Simulation summary

With optB88-vdW, we obtain for ZrCo2SrO6 (P4/mmm) (3 GPa) a calculated bandgap energy of 0.00 eV.

Calculations on SnZrSr2O6 (I4/m) (uniaxial strain ∥ [001]: -1.6%) with HSE06@PBE yield a calculated bandgap energy of 6.15 eV.

With B3LYP, we obtain for GaCuSSe (Cc) ((100)-plane biaxial strain: +2.4%) a calculated bandgap energy of 1.54 eV. When unstrained GaCuSSe (I-42d) is measured, the optical gap is 1.92 eV (absorption).

With HSEsol, we obtain for aluminum tantalate (AlTaO4) (P2/c) a calculated bandgap energy of 5.16 eV.

Calculations on Te6O11Br2 (Cmcm) with PBE yield a calculated bandgap energy of 2.55 eV.

Calculations on Ti2SrCaO6 (P4/mmm) (cell parameters taken from PbSrTi2O6) with revTPSS yield a calculated bandgap energy of 1.87 eV.

With PBE, we obtain for PtTiSi2 (P4/mmm) a calculated bandgap energy of 0.00 eV.

With PBE, we obtain for ordered Ga0.5Al1.5O3 (R3) (uniaxial strain ∥ [0001]: -2%) a calculated bandgap energy of 4.56 eV. In the lab, Ga0.5Al1.5O3 (alloy, R-3c) shows a band gap of 7.88 eV (film, XPS energy-loss onset).

With AM05, we obtain for WN (P63/mmc) a calculated bandgap energy of 0.00 eV.

Calculations on tetrairon nitride (Fe4N) (Pm-3m) (uniaxial strain ∥ [001]: -0.5%) with LDA (VWN) yield a calculated bandgap energy of 0.00 eV.

With HSE06@PBE, we obtain for rock-salt lithium fluoride a calculated bandgap energy of 11.04 eV. Experiment gives it a band gap of 13.7 eV (rock salt, mostly low-temperature values).

Calculations on HgNaSb (P63/mmc) with LDA yield a calculated bandgap energy of 0.00 eV.